Formula	Space group	Case	experiment	Theory	Remark	Result
rock salt lanthanum monotelluride	-	-	bulk modulus = 60.6 GPa	PBE+D3	-	bulk modulus 61 GPa
alpha-magnesium bismuthide	-	-	bulk modulus = 37 GPa (trigonal CaAl2Si2-type, 300 K, equation of state fit to powder XRD)	PBE	-	bulk modulus 36 GPa
gamma-titanium aluminide	P4/mmm	-	TiAl (tetragonal P4/mmm): a = 2.831, c = 4.067 Å (phase in multiphase Ta-doped Ti-Al alloy, XRD Rietveld refinement)	r2SCAN+D4	-	lattice constant a 2.804 Å; lattice constant c 4.060 Å
cubic Tl3TaS4	I-43m	-	a = 7.67 Å (diffraction)	r2SCAN0	-	lattice constant a 7.751 Å
cubic hafnium(IV) nitride	-	-	a = 6.702 Å (powder)	BEEF-vdW	-	lattice constant a 6.738 Å
chalcopyrite zinc silicon arsenide	-	-	formation enthalpy = -92.9 kJ/mol	r2SCAN	-	formation energy -0.28 eV per atom
PbHfO3	Pbam	-	-	revPBE+D3	of the electrons alone, at long wavelengths	refractive index 2.46; birefringence 0.0420
orthorhombic Rb(H2SeO3)(HSeO3)	P212121	-	-	PBE	-	formation energy -1.05 eV per atom
orthorhombic Cd4P2I3	Pbca	-	volume = 28.83 Å³/atom (diffraction)	vdW-DF-cx	-	volume 28.4 Å³ per atom
orthorhombic CuSe3Br	Pmna	-	-	vdW-DF3-opt2	-	isotropic shear modulus 13.3 GPa; isotropic Young's modulus 33.7 GPa; isotropic Poisson's ratio 0.266; elastic constant C11 75.3 GPa; elastic constant C12 12.5 GPa; elastic constant C13 23.7 GPa
orthorhombic Cs2Ba3(P2O7)2	P212121	-	-	r2SCAN	-	cohesive energy 5.49 eV per atom
diaspore (aluminum oxide hydroxide)	-	-	-	B3LYP	-	calculated band gap 7.74 eV
BaZnOS	Cmcm	-	-	MS2	-	calculated least direct gap 2.78 eV
Na3AlF6	P21/c	-	a = 5.414 Å (monoclinic alpha phase, 295 K, P21/n setting, diffraction, on the paper's own axes)	PBE	-	lattice constant a 5.481 Å; lattice constant b 5.687 Å; lattice constant c 9.604 Å; cell angle β 124.64 degrees
beta-brass (CuZn)	Pm-3m	-	C44 = 82.4 GPa (298 K, adiabatic)	HSE06+D3	-	elastic constant C33 153 GPa; elastic constant C44 114 GPa; elastic constant C66 114 GPa
monoclinic HgSb4S8	C2/c	-	static permittivity = 105 (livingstonite, along c, 295 K, at 10 GHz, varies 90-125 between specimens)	r2SCAN+D4	-	static dielectric constant 71.2
wittichenite (BiCu3S3)	-	on the r2SCAN structure	BiCu3S3 (P212121): smallest direct gap = 1.18 eV (film, 80 K, optical absorption onset)	HISS	-	calculated least direct gap 2.22 eV
rock salt cadmium(II) oxide	-	-	refractive index = 2.49 (NaCl type, average over various wavelengths)	HSEsol	of the electrons alone, at long wavelengths	refractive index 2.28; birefringence 0.000
orthorhombic BaEr2ZnO5	Pnma	-	-	B3LYP	-	electronic permittivity 3.94
cubic gadolinium(III) oxide	Ia-3	-	a = 10.817 Å (bixbyite)	optB88-vdW	-	lattice constant a 10.826 Å
orthorhombic copper germanate	-	-	-	PBE0	of the electrons alone, at long wavelengths	refractive index 1.78; birefringence 0.197
orthorhombic strontium tetraborate	Pmn21	-	a = 10.711, b = 4.427, c = 4.235 Å (diffraction, on the paper's own axes)	revPBE	-	lattice constant a 10.909 Å; lattice constant b 4.501 Å; lattice constant c 4.310 Å
beta-NbPt3	-	-	volume = 15.35 Å³/atom (diffraction)	r2SCAN	-	volume 15.6 Å³ per atom
Cs2Sb	Pnma	on the r2SCAN+rVV10 structure	-	G0W0 and the Wannier-Mott model, for the lowest exciton, which may be dark or indirect	estimated for the indirect exciton, with the direct one at 1.15 eV, and with the binding by the Wannier–Mott model	calculated optical gap 1.04 eV